Compound	Symmetry	Case	measured	Theory	Remark	Result
rhombohedral Mo4Ti	R-3m, No. 166	Ta at the Ti position, 1 out of 7	-	PBEsol	-	density of states within about 0.4 eV of the Fermi level 0.565 states/eV per atom
orthorhombic GaOZr3	Cmcm, No. 63	-	-	HSE06	-	density of states within about 0.4 eV of the Fermi level 0.411 states/eV per atom
beta-N3U2	-	(0001) face, thickness t = 5.7 Å	-	HSE06	-	net magnetic moment 0.60 μB per atom
orthorhombic BrCsI2	Pnma, No. 62	(001) face, thickness t = 14.5 Å	-	SevenNet-l3i5 (machine-learned potential)	-	surface energy 0.05 J/m²
tetragonal ordered ScP0.5Sb0.5	P4/mmm, No. 123	-	-	PBEsol	-	computed band gap 0.00 eV
orthorhombic GdLuO3	Pnma, No. 62	(001) face, thickness t = 11.2 Å	-	PBEsol	-	largest spin moment on one atom 6.859 μB
InNiO3	R3c	(11-20) surface, 5.2 Å film	-	r2SCAN	-	largest spin moment on one atom 0.899 μB
monoclinic B2Ba2CaS6	C2/m, No. 12	(100) face, thickness t = 14.9 Å	-	MS-PBEl	doubtful: it includes the strain energy of another functional's geometry	surface energy 0.39 J/m²
tetragonal Cs2F5Hg	P4/mmm, No. 123	neutral vacant F site (5-fold site), 32-atom simulation cell, with respect to the elemental phases	-	HSE06	doubtful: it includes the strain energy of another functional's geometry	formation energy 0.49 eV
AgCaPdSi2	-	(100) film, thickness ≈ 10 Å, Au substituted for the outermost Ag	-	PBEsol	-	work function 4.24 eV
Si7CGe6	R3	Ga substituting for Si (site 3 of 3), 1 in 14	-	r2SCAN	-	substitution energy 0.52 eV
monoclinic Mg3N4SnSr	Cm, No. 8	(010) face, thickness t = 5.2 Å	-	r2SCAN	-	mean distance to the nearest neighbour 2.077 Å; distance between the film's outermost nuclei 3.490 Å; shortest distance between two atoms 1.964 Å
tetragonal Ge2LaMgPt	I-4m2, No. 119	neutral vacant La site, 25-atom simulation cell, with respect to the elemental phases	-	vdW-DF-cx	doubtful: it includes the strain energy of another functional's geometry	formation energy 4.60 eV
cubic CrH6Sc2	Fm-3m, No. 225	(111) face, thickness t = 11.2 Å	-	HSE06	-	electron affinity 1.91 eV
NaCl-type InSe	-	(001) face, thickness t = 8.7 Å	InSe (R3m): work function = 4.5 eV ((001) face, XPS secondary-electron cutoff)	TASK	-	work function 4.06 eV
orthorhombic ordered In0.5GaSc0.5YN3	Amm2, No. 38	-	-	HSE06	-	computed band gap 0.53 eV
monoclinic MgSe2	C2/m, No. 12	(010) face, thickness t = 8.9 Å	-	MS0	doubtful	surface energy 0.48 J/m²
Zr6AuBi2	P31m	Nb substituting for Zr (11-fold site), 1 in 18	-	r²SCAN+SOC	-	density of states within about 0.4 eV of the Fermi level 0.640 states/eV per atom
tetragonal ordered NbNiGe0.5Si0.5	P4mm, No. 99	Mo at the Nb position (next to 4 Ge, 4 Nb, 4 Ni and 1 Si), 1 out of 8	-	MACE-MPA-0 (machine-learned potential)	-	substitution energy 0.89 eV
orthorhombic Ga3Hf4Pt	Pmm2, No. 25	neutral Ga-on-Pt antisite, 32-atom supercell	-	r2SCAN	-	density of states within about 0.4 eV of the Fermi level 0.554 states/eV per atom
kagome metal KSb5V3	-	Si at the Sb position (3-fold site), 1 out of 15	-	PBEsol	-	substitution energy 0.34 eV
orthorhombic AlCo2Cu3Ni6	Immm, No. 71	-	-	MACE-MPA-0 (machine-learned potential)	-	bulk modulus 173 GPa
orthorhombic NbS2Se6W3	Imm2, No. 44	neutral Se-on-W antisite (next to 4 S and 2 Se), 24-atom simulation cell, with respect to the elemental phases	-	LDA	doubtful: it includes the strain energy of another functional's geometry	formation energy 3.95 eV
trigonal CoGa3Ge2Sc3	P31m, No. 157	-	-	r²SCAN-L	-	density of states within about 0.4 eV of the Fermi level 0.363 states/eV per atom
Ag2SiTe3	Imm2	(010) surface, 6.5 Å film	-	SCAN	-	work function 4.78 eV
YTiPt6	P4/mmm	neutral Pt vacancy (next to 8 Pt, 2 Ti and 2 Y), 32-atom cell, from the pure elements	-	MS-B86bl	doubtful: it includes the strain energy of another functional's geometry	formation energy 2.27 eV
rhombohedral IrNi3Y2	R-3m, No. 166	neutral vacant Ir site, 24-atom supercell	-	M11-L	-	density of states within about 0.4 eV of the Fermi level 0.747 states/eV per atom
hexagonal AlB2	P6/mmm, No. 191	Cu at the Al position, 1 out of 18	-	r2SCAN	-	density of states within about 0.4 eV of the Fermi level 0.099 states/eV per atom
triclinic C3CrMoNW2	P1, No. 1	-	-	PBEsol	-	formation energy -0.21 eV per atom
trigonal AlCr8HfTa2	P3m1, No. 156	Nb at the Ta position (next to 12 Cr, 3 Hf and 1 Ta), 1 out of 6	-	r²SCAN+SOC	-	density of states within about 0.4 eV of the Fermi level 0.722 states/eV per atom
LaYAl2	P4/mmm	(110) surface, 15.5 Å film	-	r²SCAN+rVV10	-	density of states within about 0.2 eV of the Fermi level 0.444 states/eV per atom
trigonal AlIn3N6Sc2	P31m, No. 157	-	-	SCAN	-	onset of strong absorption (10 per μm) 3.393 eV; reflectance at 589 nm 20.46 %; refractive index at 589 nm 2.624; refractive index at 193 nm 2.165; extinction coefficient at 193 nm 1.849